DFT results

PBE run on Al2FeF9 (space group P-3m1, #164) finished: formation enthalpy = -3.1 eV per atom
SevenNet-0 (machine-learned potential) run on Ga3AlMgCdO8 (space group R3m, #160) finished: formation enthalpy = -2.1 eV per atom
PBEsol run on δ-MgB2H8 finished: formation enthalpy = -0.2 eV per atom
WC run on TaYO4 (space group C2/m, #12) (remark: doubtful: it includes the strain energy of another functional's geometry) finished: formation enthalpy = -3.2 eV per atom [observed: TaYO4 (M' monoclinic, P2/c): formation enthalpy -2067 kJ/mol (powder, 298 K, oxide melt solution calorimetry with literature oxide enthalpies)]
LDA run on PtSeS (space group P21/c, #14) finished: formation enthalpy = -0.2 eV per atom
PBEsol run on Ni2LaGe2 (space group I4/mmm, #139) finished: formation enthalpy = -0.7 eV per atom
r2SCAN run on Pt2SSe2Te (space group P3m1) (remark: doubtful: it includes the strain energy of another functional's geometry) finished: formation enthalpy = -0.4 eV per atom
PBE run on ZrHfSe6 (space group Pm, #6) (remark: doubtful: it includes the strain energy of another functional's geometry) finished: formation enthalpy = -1.0 eV per atom
PET-OMAD-S (machine-learned potential) run on InAl5P5As (space group R3, #146) finished: formation enthalpy = -0.5 eV per atom
LDA run on α-InCuSe2 (remark: doubtful: it includes the strain energy of another functional's geometry) finished: formation enthalpy = -0.4 eV per atom [observed: formation enthalpy -200 kJ/mol, or -0.52 eV/atom]
PET-MAD-S 1.6 (machine-learned potential) run on TiTaHf2Si8 (space group Pm, #6) finished: formation enthalpy = -0.5 eV per atom
vdW-DF-cx run on SnGeSb4Se8 (space group Cm, #8) (remark: doubtful: it includes the strain energy of another functional's geometry) finished: formation enthalpy = -0.3 eV per atom
PET-OMat-S (machine-learned potential) run on Co3Mo (space group Pm-3m, #221) finished: formation enthalpy = 0.0 eV per atom [observed: Co3Mo (P63/mmc): formation enthalpy -21.2 kJ/mol (298 K, solid-electrolyte emf data)]
PBEsol run on Si7C (space group P-43m) finished: formation enthalpy = 0.2 eV per atom
PET-OMat-S (machine-learned potential) run on Ge2Sb2Te5 (space group P-1) finished: formation enthalpy = -0.1 eV per atom [observed: Ge2Sb2Te5 (layered tetradymite-like, P-3m1): formation enthalpy -96.16 kJ/mol, or -0.1107 eV/atom (298 K, silver-saturated, extrapolated from 455-505 K, EMF of galvanic cells)]
PBE run on BiSc3Se2Te4 (space group Pm) finished: formation enthalpy = -1.1 eV per atom
LDA run on SnTiSe (space group P3m1, #156) (remark: doubtful: it includes the strain energy of another functional's geometry) finished: formation enthalpy = -0.6 eV per atom
LDA run on NbW3Se8 (space group Pmm2) (remark: doubtful: it includes the strain energy of another functional's geometry) finished: formation enthalpy = -0.7 eV per atom
rev-vdW-DF2 run on Sn2SSe (space group Pmc21, #26), 2D form, 1-layer finished: formation enthalpy = -0.4 eV per atom
PET-OMat-S+D3(BJ) (machine-learned potential) run on Zn2SSe (space group P63mc, #186) finished: formation enthalpy = -0.8 eV per atom
PBEsol run on GaScN2 (space group Pmmn, #59) finished: formation enthalpy = -1.1 eV per atom
MACE-MPA-0 (machine-learned potential) run on SnNiAuIn (space group P3m1, #156) finished: formation enthalpy = -0.2 eV per atom
LDA run on RuCoNiAl3 (space group P3m1) (remark: doubtful: it includes the strain energy of another functional's geometry) finished: formation enthalpy = -0.6 eV per atom
r²SCAN+D3(BJ) run on ScInAl2N4 (space group P3m1) finished: formation enthalpy = -1.2 eV per atom
r2SCAN run on Ga2Al2CO4 (space group Cc, #9) (remark: doubtful: it includes the strain energy of another functional's geometry) finished: formation enthalpy = -2.0 eV per atom
LDA run on Bi3Se4 (space group R-3m, #166) finished: formation enthalpy = -0.3 eV per atom [observed: formation enthalpy -204.5 kJ/mol (powder, 298 K, EMF of concentration cells)]
LDA run on HfSiC2 (space group P3m1, #156) finished: formation enthalpy = -0.1 eV per atom
r²SCAN+rVV10 run on alpha-Bi2Se3, 2D form, 1-layer (remark: doubtful: it includes the strain energy of another functional's geometry) finished: formation enthalpy = -0.4 eV per atom
r2SCAN run on ZrTiSi4 (space group Amm2) finished: formation enthalpy = -0.6 eV per atom
PBE run on V2Mn2O7 (space group C2/m, #12) (remark: doubtful: it includes the strain energy of another functional's geometry) finished: formation enthalpy = -2.1 eV per atom
WC run on SnMnGe (space group P4/nmm, #129) (remark: not the ground state; doubtful: it includes the strain energy of another functional's geometry) finished: formation enthalpy = 0.1 eV per atom
PET-OMAD-S+D3(BJ) (machine-learned potential) run on Sc6Se3Te4S2, 2D form finished: formation enthalpy = -1.4 eV per atom